First-principles data

Compound, Symmetry, System, experiment, Functional, Remark, Result
CrPSe4, -, sheet, -, PBE, -, maximum local spin moment 2.668 μ_B
Mn2O3, R-3c, spins alternating (10-10) planes, "Mn2O3 (Pbca): ordered moment = 3.1 μB (for Mn, 2 K, neutron powder diffraction)", PBEsol, doubtful, maximum local spin moment 2.870 μ_B
ZnCuMg₂O₄, Amm2, -, -, HSE06, -, maximum local spin moment 0.646 μ_B
CrCl₃, -, two-dimensional structure, -, rSCAN, -, maximum local spin moment 2.789 μ_B
MnBa₃Ge₅O₁₄, P321, -, -, PBE+U, -, maximum local spin moment 4.620 μ_B
rutile NiF₂, P4₂/mnm, -, "ordered moment = 2 μB (tetragonal, for Ni, 23 K)", PBE, -, maximum local spin moment 1.616 μ_B
Ni₁₆Os₇Sc₆, Fm3̄m, -, -, PBE, -, maximum local spin moment 0.000 μ_B
Cr2AlSbSe6, R3, -, -, PBE, -, maximum local spin moment 3.330 μ_B
SbVO₄, Cmmm, on the lattice of SbNbO4, -, HSE03, -, maximum local spin moment 1.418 μ_B
Cr2Se3, R-3, +2.25% uniaxial strain along [0001], "unstrained Cr2Se3 (R-3): ordered moment = 2.6 μB (for Cr, 6.5 K, quoted from the magnetic structure study of Adachi et al.)", LDA, -, maximum local spin moment 2.436 μ_B; average DOS within approximately ±0.2 eV of the Fermi level 0.188 states/eV per atom
NiIBr, -, two-dimensional structure, -, PBEsol+U, -, maximum local spin moment 1.462 μ_B
BiNiO3, R3c, spins ferromagnetic, "BiNiO3 (P-1): ordered moment = 1.76 μB (for Ni, 5 K, neutron powder diffraction)", RPBE, doubtful, maximum local spin moment 0.698 μ_B